First-principles data

Q: What does PBEsol give for rhombohedral HgBaF2Cl2 [R-3m] (remark: doubtful)?
A: The reciprocal of the direction-averaged inverse hole effective mass is 6.915 m_0.

Task: estimate the PBE result for tetragonal Ti2SnBa3O9 [P4/mmm] (under 8 GPa pressure).
Answer: relative volume variation -4.572 %

Q: What does PBE+D3(BJ) give for hexagonal AlBNP [P-6m2] (+1% axial strain in the [11-20] direction)?
A: The c-axis length is 6.502 Å, the volumetric mass density is 2.434 g/cm^3, the average distance from each atom to its closest neighbor is 1.824 Å, the shortest N–neighbor distance in the first coordination shell is 1.826 Å, the longest N bond length in the first coordination shell is 1.830 Å and the average lateral strain is -0.190 %.

Experiment gives Cu (Fm-3m) a volume of 11.81 Å³/atom (diffraction).
Task: estimate the PET-OMat-S (machine-learned potential) result for cubic copper [Fm-3m].
Answer: cell volume per atom 11.8 Å³ per atom

When unstrained SnCuNi2 (Fm-3m) is measured, a = 5.932 Å (diffraction).
Q: What does PBE give for cubic SnCuNi2 [Fm-3m] (+1.2% axial strain in the [111] direction)?
A: The a-axis length is 6.005 Å, the volumetric mass density is 9.194 g/cm^3, the average distance from each atom to its closest neighbor is 2.590 Å, the shortest Cu–neighbor distance in the first coordination shell is 2.588 Å, the longest Cu bond length in the first coordination shell is 2.636 Å and the average lateral strain is -0.312 %.

Q: What does PBE give for orthorhombic CuMgPCl [Pmm2]?
A: The cell volume per atom is 22.9 Å³ per atom.

Q: What does LDA give for Pb2ZrSnO6 [Fm-3m]?
A: The cell volume per atom is 13.4 Å³ per atom.

Task: estimate the rigid-ion Morse (force field) result for ilmenite-type MgSnO3 [R-3].
Answer: cell volume per atom 11.5 Å³ per atom

Task: estimate the PBEsol result for rhombohedral CdPbSe2 [R3m] (under 4 GPa pressure).
Answer: relative volume variation -8.767 %

Task: estimate the PBE+D3 result for AlGaO3 [R3c] (+2% biaxial strain in the (11-20) plane).
Answer: cell volume per atom 9.6 Å³ per atom

Task: estimate the PET-OMat-S (machine-learned potential) result for cubic Cu4PtY [F-43m].
Answer: cell volume per atom 14.6 Å³ per atom

Q: What does r²SCAN give for hexagonal Cu4As2Se [P-6m2]?
A: The formation energy is 0.22 eV per atom.

Task: estimate the LDA result for monoclinic ordered ZnSe0.25Te0.75 [Pm].
Answer: reciprocal of the direction-averaged inverse hole effective mass 0.193 m_0

Task: estimate the PBE+D3(BJ) result for InGaSe2 [R3m].
Answer: B0 28 GPa

Task: estimate the PBEsol result for TaNb4N5 [Amm2] (+2.25% biaxial strain in the (001) plane) (remark: doubtful: two programs disagree under PBEsol).
Answer: strain energy Es 24.25 meV/atom

Q: What does r²SCAN give for monoclinic W2TaSi6 [C2/m]?
A: The DOS near EF (about ±0.2 eV) is 0.227 states/eV per atom.

Task: estimate the PBE result for orthorhombic SnHfO4 [Cmmm] (+3% (001) biaxial strain, out-of-plane dimension fixed) (remark: without LO-TO splitting).
Answer: highest phonon wavenumber at q = 0 (without LO–TO splitting) 671 cm-1

Q: What does rev-vdW-DF2 give for YNbSe2Te2 [P-6m2] (at 8 GPa)?
A: The DOS near EF (about ±0.2 eV) is 1.024 states/eV per atom.

Q: What does PBEsol+SOC give for rhombohedral Mo3Ta5 [R32]?
A: The DOS near EF (about ±0.2 eV) is 1.082 states/eV per atom.

Measurements on Cu2MnSn (Heusler, Fm-3m) find an ordered moment of 4.1 μB (for Mn).
Task: estimate the PBEsol result for Cu2MnSn [Ama2] (remark: not the ground state).
Answer: DOS near EF (about ±0.2 eV) 0.688 states/eV per atom, spin polarization P close to the Fermi level -28.26 % and largest on-site spin moment 2.618 Bohr magnetons

Task: estimate the r²SCAN result for rhombohedral CdPbTe2 [R-3m] (+2.4% axial strain in the [0001] direction).
Answer: strain energy Es 2.615 meV/atom and tension-positive uniaxial stress 1.135 GPa

Q: What does LDA give for tetragonal CoCrAs [P4/nmm] (biaxial ε∥ = +3%, (001) plane)?
A: The DOS near EF (about ±0.2 eV) is 1.160 states/eV per atom, the spin polarization P close to the Fermi level is 62.63 %, the largest on-site spin moment is 1.845 Bohr magnetons, the strain energy Es is 23.64 meV/atom and the mean biaxial stress (tension positive) is 9.620 GPa.

Task: estimate the PBE+D3(BJ) result for rhombohedral Mg2PI [R3m] (at the lattice parameters of Mg2AsI) (remark: without LO-TO splitting).
Answer: highest phonon wavenumber at q = 0 (without LO–TO splitting) 405 cm-1

Q: What does PBE give for monoclinic ordered Zr0.4Ti0.6N [C2/m] (biaxial ε∥ = -1.5%, (001) plane)?
A: The longest Ti bond length in the first coordination shell is 2.221 Å and the lattice strain Δd/d0 of the (001) planes is 0.938 %.

Q: What does PBEsol give for monoclinic Ca4SbNbS8 [C2/m]?
A: The DOS near EF (about ±0.4 eV) is 0.213 states/eV per atom.

Task: estimate the PBEsol result for monoclinic Zr7C3N4 [C2/m] (biaxial ε∥ = +0.8%, (001) plane).
Answer: theoretical electronic band gap 0.00 eV

Q: What does LAK give for cubic CuMoTi [F-43m]?
A: The net spin moment is 1.01 μ_B/atom.

Measurements on Tl3Ca (Pm-3m) find a = 4.794 Å (cubic).
Task: estimate the PBE result for cubic Tl3Ca [Pm-3m].
Answer: volumetric mass density 9.244 g/cm^3, average distance from each atom to its closest neighbor 3.462 Å, a-axis length 4.896 Å and Tl-site bond length averaged over the 12 nearest neighbours 3.462 Å

Q: What does PET-OMat-S (machine-learned potential) give for Ir4GeSi [P-6m2]?
A: The single-crystal elastic constant C11 is 289.8 GPa, the single-crystal elastic constant C12 is 376.8 GPa, the single-crystal elastic constant C13 is 164.4 GPa, the single-crystal elastic constant C33 is 357.5 GPa and the single-crystal elastic constant C44 is 65.21 GPa.

In experiments on unstrained BN (hexagonal layered, P63/mmc), the band gap is 6.08 eV (two-photon excitation spectroscopy).
Task: estimate the r2SCAN+rVV10 result for h-BN [P63/mmc] (+3% biaxial strain in the (0001) plane, other dimensions held).
Answer: theoretical electronic band gap 3.82 eV

Experiment gives Te (P3121) a volume of 33.99 Å³/atom (diffraction).
Q: What does PET-MAD-S 1.6+D3(BJ) (machine-learned potential) give for trigonal tellurium [P3_121]?
A: The cell volume per atom is 34.9 Å³ per atom.

Task: estimate the PBE result for vacancy-ordered double perovskite cesium hexachlorostannate [Fm-3m] (biaxial ε∥ = +1%, (001) plane).
Answer: strain energy Es 0.131 meV/atom and mean biaxial stress (tension positive) 0.131 GPa